Computed values

Formula, Symmetry, System, Method, Volume per atom [Å³/atom], measured
Mg2GaVP4, I-4, (100) plane strained biaxially by -1%, PBEsol, 22, -
PbZrO3, P4mm, (001) plane strained biaxially by +1.5%, LAK, 15, "unstrained PbZrO3 (Pbam): volume 14.27 Å³/atom (100 K, diffraction)"
GeSi3O8, P2/m, -, PBEsol, 8, -
ZrSi4C5, P3m1, -, PBEsol, 11, -
Y2TiO5, Cmcm, -, PBE, 15, -
YSc2InN4, P4/mmm, -, SevenNet-0 (machine-learned potential), 13, -
delta-MoN, P63mc, uniaxial strain ε = +1% along [0001], PBE, 10, unstrained MoN (P63mc): volume 10.01 Å³/atom (diffraction)
NbMoAl10, R-3, -, r2SCAN, 16, -
BaHfN2, R3m, (0001) plane strained biaxially by -1.2%, LDA, 18, -
filled skutterudite LaRu4P12, -, uniaxial strain ε = -1% along [001], r2SCAN, 15, -
ordered In0.5Ga0.5As, Aem2, -, r2SCAN, 25, -
WCo, Pm-3m, -, WC, 13, -
ordered GaTe0.5Se0.5, P-3m1, (0001) plane strained biaxially by +1.2%, PBEsol+D3(BJ), 27, -
GeSi2N4, Pm, (100) plane strained biaxially by -2.4%, LDA, 11, -
Sr2HfRuO6, P4/mcc, -, PBE, 13, -
TlRbSn2I6, P4/mmm, -, PBE, 49, -